DFT results

Task: estimate the r2SCAN result for LaTiZr6 (P-6m2).
Answer: formation energy 0.2 eV/atom

Q: What does r2SCAN give for SnSi4C (Imm2) (-3.6% biaxial strain parallel to (001), zero out-of-plane strain)?
A: The density of states within about 0.2 eV of the Fermi level is 0.190 states/eV per atom, the energy relative to the unstrained cell is 36.97 meV/atom and the mean in-plane stress, positive in tension is -9.215 GPa.

Task: estimate the PBEsol+SOC result for URuGa5 (P4/mmm) (remark: not the ground state).
Answer: density of states within about 0.2 eV of the Fermi level 0.911 states/eV per atom and largest orbital moment on one atom, in size 0.915 μB

Q: What does r2SCAN give for MgCd3Ga5 (Fmm2) (+3.6% shear strain between [100] and [001])?
A: The mean distance to the nearest neighbour is 2.906 Å, the shortest distance from Mg to its first shell of neighbours is 2.922 Å and the longest distance from Mg to its first shell of neighbours is 3.082 Å.

Q: What does r2SCAN give for ordered Si0.5Sn0.5 (I-4) (under biaxial strain of +1.6% in the (001) plane)?
A: The volume is 27 Å³/atom.

Q: What does rev-vdW-DF2 give for SnMoS4 (Cm)?
A: The formation energy is -0.5 eV/atom.

Q: What does MACE-MPA-0 (machine-learned potential) give for SiC (P3m1) (+1% biaxial strain in the (11-20) plane)?
A: The volume is 11 Å³/atom.
In the lab, unstrained SiC (R3m) shows a volume of 10.36 Å³/atom (diffraction).

Task: estimate the r2SCAN result for Cu3Bi (I4/mmm).
Answer: volume 16 Å³/atom

Q: What does r2SCAN give for CaWO4 (I41/a) (uniaxial strain ε = +3% along [001])?
A: The volume is 13 Å³/atom.
Experimentally, unstrained CaWO4 (I41/a) has a volume of 13.03 Å³/atom (diffraction).

Task: estimate the PBEsol result for AgIn8Bi2 (C2/m) (under biaxial strain of -3.6% in the (100) plane) (remark: doubtful).
Answer: energy relative to the unstrained cell 3.039 meV/atom

Q: What does LDA give for TaMo2W3Al2 (C2) (remark: doubtful: it includes the strain energy of another functional's geometry)?
A: The formation energy is -0.2 eV/atom.

Q: What does GFN1-xTB (tight binding) give for B5AlN4P2 (R3) (under biaxial strain of +1% in the (0001) plane)?
A: The hole mass (harmonic mean over directions) is 0.626 m_e, the energy relative to the unstrained cell is 2.703 meV/atom and the mean in-plane stress, positive in tension is 4.574 GPa.

Q: What does LDA give for Ag2CaSiSSe3 (Cm)?
A: The calculated band gap is 1.3 eV.

Task: estimate the r2SCAN result for H3GaNF3 (Aem2) (+1.5% biaxial strain in the (010) plane).
Answer: mean electron effective mass 0.54 m_e

Task: estimate the r2SCAN result for UPd2Si2 (I4/mmm).
Answer: volume 17 Å³/atom
In experiments on it, the volume is 17.67 Å³/atom (diffraction).

Task: estimate the SevenNet-0 (machine-learned potential) result for MoFeIr2 (Pmmm) (remark: not the ground state; without LO-TO splitting).
Answer: highest zone-center phonon frequency 215 cm-1

Task: estimate the SevenNet-l3i5 (machine-learned potential) result for ordered ScAs0.5Sb0.5 (R-3m).
Answer: elastic constant C44 41.06 GPa, Poisson's ratio (Hill average) 0.315, longitudinal speed of sound in a polycrystal 4.670 km/s, transverse speed of sound in a polycrystal 2.425 km/s and elastic Debye temperature 284.3 K

Task: estimate the PBEsol result for alpha-quartz SiO2 (P3221).
Answer: volume 13 Å³/atom
Measurements on SiO2 (P3221) find a volume of 12.56 Å³/atom (diffraction).

Task: estimate the r2SCAN result for Nb3PbC (Cmcm).
Answer: volume 17 Å³/atom

Q: What does SevenNet-0 (machine-learned potential) give for MnFe3Pt3Ni (Pmm2) (remark: without LO-TO splitting)?
A: The highest zone-center phonon frequency is 186 cm-1.

Q: What does r2SCAN give for BaVSbO6 (P312)?
A: The mean electron effective mass is 1.08 m_e.

Q: What does TM give for AlHfTaO6 (P42nm) (constrained to the AlGeTaO6 lattice)?
A: The calculated smallest direct gap is 2.952 eV.

Task: estimate the PET-OMat-S (machine-learned potential) result for YSc2Si4 (Immm).
Answer: volume 18 Å³/atom

Q: What does PBEsol give for Hf2Si (P-62m)?
A: The volume is 18 Å³/atom.

Task: estimate the r2SCAN0 result for ordered BiScSe2Te0.25S0.75 (Pm) (constrained to the Bi4As4Se8TeS3 lattice).
Answer: calculated band gap 2.0 eV

Task: estimate the SevenNet-l3i5 (machine-learned potential) result for VCr2InB4 (Pmmm).
Answer: bulk modulus 166 GPa

Task: estimate the HSE06 result for RuIr3 (Pm-3m) (constrained to the FeIr3 lattice).
Answer: calculated band gap 0.0 eV

Task: estimate the HSE06 result for Zr8Ir5RhMn2 (Cm).
Answer: density of states within about 0.4 eV of the Fermi level 0.528 states/eV per atom, spin polarisation near the Fermi level -3.67 % and largest spin moment on one atom 3.952 μB

Task: estimate the SCAN result for Rb2SiH5F (I4mm).
Answer: calculated smallest direct gap 3.519 eV

Q: What does PET-OMat-S (machine-learned potential) give for ordered Cs2Rb0.5K0.5Sb (P-62m)?
A: The elastic constant C44 is 7.75 GPa, the Poisson's ratio (Hill average) is 0.199, the longitudinal speed of sound in a polycrystal is 2.314 km/s, the transverse speed of sound in a polycrystal is 1.419 km/s and the elastic Debye temperature is 123.4 K.

Task: estimate the r2SCAN result for SrO2 (Pnma) (under biaxial strain of +0.8% in the (001) plane).
Answer: median energy of the optical transitions 10.12 eV and mean in-plane stress, positive in tension 0.717 GPa

Q: What does PBEsol give for hanawaltite (Hg7O3Cl2) (under biaxial strain of -1% in the (001) plane)?
A: The calculated smallest direct gap is 0.985 eV.